Calculated properties

PBEsol gives substitutional Fe on the Ni site in full-Heusler Rh2NiSn (1 in 8) an average DOS within approximately ±0.4 eV of the Fermi level of 1.209 states/eV per atom, a spin polarisation of the electronic states near the Fermi level of -44.20 %, a net spin magnetisation per cell of 10.03 μB and a maximum local spin moment of 3.263 μB. WC gives a neutral Hg vacancy in MgCd2HgS4 (Pm) (32-atom cell, from the pure elements) (remark: doubtful: it includes the strain energy of another functional's geometry) an E_f of 3.8 eV. SOGGA predicts that a neutral Al antisite on the Cu site in LaCu2Al3 (P6/mmm) (72-atom cell, from the pure elements) (remark: doubtful: it includes the strain energy of another functional's geometry) has an E_f of 0.5 eV. r²SCAN-L predicts that MgSnSi2O6 (R3) (remark: doubtful: it includes the strain energy of another functional's geometry) has an E_form of -2.4 eV per atom. BEEF-vdW gives Ni8BC3 (P422) a mean atomic volume of 9 Å3/atom. r2SCAN gives BaRh2F12 (P-1) a magnetic moment per atom of 0.3 μ_B/atom. PBEsol predicts that a (001) slab of Ti4O5 (I4/m) (4.1 Å film) has an average DOS within approximately ±0.2 eV of the Fermi level of 0.436 states/eV per atom. In experiments on Ni3Fe (Pm-3m), the volume is 11.14 Å³/atom (diffraction). r2SCAN predicts that Ni3Fe (R-3m) has a mean atomic volume of 11 Å3/atom.